DFT results

thortveitite-type dicalcium diarsenate was studied in HSE06, where its calculated minimum direct band gap equals 5.69 eV and its calculated Eg (with SOC) equals 5.69 eV.
Within HSE06, SrCaLaBiO6 (Pc) is found to have a calculated minimum direct band gap of 4.33 eV, a D_calc of 6.41 g/cm³ and an energy above the lowest-energy combination of other phases of -22 meV per atom.
tetragonal Ag₂BeGeO₄ (I4̄) was studied in HSE06, where its calculated minimum direct band gap equals 2.52 eV and its calculated Eg (with SOC) equals 2.17 eV.
When FeAsS (P21/c) is measured, the band gap is 0.78 eV. Within HSE06, arsenopyrite (iron sulfarsenide) is found to have a calculated minimum direct band gap of 1.66 eV.
Within HSE06, rhombohedral KNdO₂ (potassium neodymium oxide) (R3̄m) (remark: 4f levels left out) is found to have a calculated minimum direct band gap of 5.22 eV and a calculated Eg (with SOC) of 5.10 eV.
Measurements on SnNb2O6 (C2/c) find an optical gap of 2.33 eV (roughly, with about 2.45 eV in most powders from a flux, at an unstated temperature, by diffuse reflectance). SnNb2O6 (C2/c) was studied in r²SCANh, where its calculated minimum direct band gap equals 2.65 eV, its calculated Eg (with SOC) equals 2.52 eV, its D_calc equals 5.72 g/cm³ and its energy above the lowest-energy combination of other phases equals -23 meV per atom.
monoclinic AgCd₂GaSe₂S₂ (Cm) was studied in HSE06, where its calculated minimum direct band gap equals 0.98 eV.
Experiment gives CuInTe2 (I-42d) a band gap of 0.97 eV (single crystal, 293 K, absorption edge from transmission and reflection). Within r²SCAN+rVV10, chalcopyrite copper indium ditelluride is found to have a calculated minimum direct band gap of 0.46 eV.
tetragonal Hg₃ZnTe₄ (mercury zinc telluride) (I4̄2m) was studied in HSE06, where its calculated minimum direct band gap equals 0.40 eV, its D_calc equals 7.28 g/cm³ and its energy above the lowest-energy combination of other phases equals 5 meV per atom.
Within HSE06, α-Bi(SeO₃)Cl is found to have a calculated minimum direct band gap of 4.76 eV.
LaAgZnAs2 (P3m1) was studied in HSE06, where its calculated minimum direct band gap equals 0.82 eV, its D_calc equals 6.70 g/cm³ and its energy above the lowest-energy combination of other phases equals 4 meV per atom.
P4O7S (P-1) was studied in HSE06, where its calculated minimum direct band gap equals 5.31 eV.
Within HSE06, monoclinic hafnium molybdate (C2/c) is found to have a calculated minimum direct band gap of 4.55 eV, a D_calc of 5.79 g/cm³ and an energy above the lowest-energy combination of other phases of 44 meV per atom.
Cu2CdGeTe2S2 (Pmn21) was studied in HSE06, where its calculated minimum direct band gap equals 1.55 eV.
triclinic SrZn(OH)₄·H₂O (P1̄) was studied in HSE06, where its calculated minimum direct band gap equals 5.60 eV and its calculated Eg (with SOC) equals 5.59 eV.
rhombohedral Sc₂GeTe₄ (R3̄m) was studied in HSE06, where its calculated minimum direct band gap equals 1.62 eV, its calculated Eg (with SOC) equals 1.24 eV, its D_calc equals 5.30 g/cm³ and its energy above the lowest-energy combination of other phases equals 78 meV per atom.